First-principles data

formula; symmetry; case; functional; remark; result; measured
Cs2Li2SeTe; P4mm; -; MS-PBEl; -; volume 33.9 Å³/atom; -
Ca4MgZnP2As2; Cm; -; TASK; -; hole mass (harmonic mean over directions) 0.583 m_e; -
NaInSnF6; P312; +1% (0001) biaxial strain; HSE06+BSE; -; "binding energy of the lowest direct exciton 1.120 eV; energy of the lowest bright exciton 3.510 eV; refractive index at 589 nm with excitons 1.786"; -
CdHgZn2S4; R3m; under uniaxial strain of -3% in the [11-20] direction; MACE-MPA-0 (machine-learned potential); without LO-TO splitting; highest zone-center phonon frequency 311 cm-1; -
AuBiS2; R-3m; -; r²SCAN+D4; without LO-TO splitting; highest zone-center phonon frequency 396 cm-1; -
TiMoCu6; P4/mmm; -; PET-OMat-S (machine-learned potential); -; lowest optical phonon at the zone centre (negative if imaginary) -75.21 cm⁻¹; -
PdNiCuAl; I-4m2; -; r2SCAN meta-GGA; -; "density of states within about 0.2 eV of the Fermi level 0.266 states/eV per atom; mean Fermi velocity 8.571 10⁵ m/s; Drude plasma energy (mean over directions) 6.543 eV; Drude plasma energy (in the basal plane) 5.502 eV; Drude plasma energy (along c) 8.238 eV; resistivity times mean free path, ρλ (mean over directions) 10.20 10⁻¹⁶ Ω m²"; -
Cs2Ag2HfSe4; C222; -; EV93; -; hole mass (harmonic mean over directions) 0.878 m_e; -
La2PtAl3; R-3m; -; HSEsol; -; density of states within about 0.2 eV of the Fermi level 0.428 states/eV per atom; -
WRu2Zn; Fm-3m; -; PET-OMat-S (machine-learned potential); without LO-TO splitting; highest zone-center phonon frequency 235 cm-1; -
YbNi4Cd; F-43m; -; rev-vdW-DF2; -; density of states within about 0.2 eV of the Fermi level 1.192 states/eV per atom; -
Ir2ZnAl; P4/mmm; -; rev-vdW-DF2; -; lowest optical phonon at the zone centre (negative if imaginary) 109.0 cm⁻¹; -
Fr2BaSrF6; Fm-3m; -; PBEsol+SOC; -; calculated band gap 5.30 eV; -
YHCl2; P6_3/mmc; -; TM; doubtful: it includes the strain energy of another functional's geometry; formation energy -1.95 eV/atom; -
InPS3Se; P1; under uniaxial strain of +3% in the [001] direction; DFT (PBEsol); -; "lowest optical phonon at the zone centre (negative if imaginary) 61.65 cm⁻¹; mean electronic relative permittivity 6.393; long-wavelength refractive index (mean over directions) 2.528"; -
Sr3CaS2O2; Cmmm; -; MS-PBEl; -; mean electron effective mass 0.44 m_e; -
MgCdS2; R-3m; -; PET-OMAD-S (machine-learned potential); -; volume 23.7 Å³/atom; -
Ta2PdAu3; P4mm; -; DFT-LDA; -; calculated band gap 0.00 eV; -
aluminum tantalate; Cmmm; -; HSE06 hybrid DFT; -; calculated band gap 3.41 eV; -
YCuIn; C2/m; -; HSEsol; -; calculated band gap 0.00 eV; -
calcium indate; Fd-3m; -; r2SCAN meta-GGA; -; volume 14.3 Å³/atom; -
TiW2Ru; Immm; -; r2SCAN meta-GGA; -; "electron-phonon coupling constant λ 0.356; electrons' mean free path at 300 K 10.20 nm"; -
BaFeRhP2; I-4m2; under uniaxial strain of -0.5% in the [001] direction; EV93; -; density of states within about 0.2 eV of the Fermi level 0.371 states/eV per atom; -
silver aluminum telluride; P-4m2; -; r2SCAN meta-GGA; -; hole mass (harmonic mean over directions) 0.290 m_e; -
Sc3Pt2Al; Immm; -3% biaxial strain in the (001) plane, other dimensions held; r2SCAN meta-GGA; without LO-TO splitting; highest zone-center phonon frequency 407 cm-1; -
CsNa2RhCl6; R-3; pressure: 4 GPa; r2SCAN meta-GGA; -; static dielectric constant 4.5; -
YTaB4; P6/mmm; -; MS1; -; formation energy -0.70 eV/atom; -
Ir3Zn; I4/mmm; -; HISS+SOC; -; volume 13.7 Å³/atom; -
Rb2AsBr5; I4mm; -; BLYP; -; mean electron effective mass 0.92 m_e; -
SiGe; Imm2; -0.8% biaxial strain in the (001) plane; GFN1-xTB (tight binding); -; "energy relative to the unstrained cell 1.180 meV/atom; mean in-plane stress, positive in tension -0.980 GPa"; -
InAu2AsSe4; P1; -; PET-OMat-S+D3(BJ) (machine-learned potential); -; lowest optical phonon at the zone centre (negative if imaginary) 29.28 cm⁻¹; -
A15 niobium-germanium; -; -; r²SCAN+SOC; -; volume 17.1 Å³/atom; volume 17.25 Å³/atom (diffraction)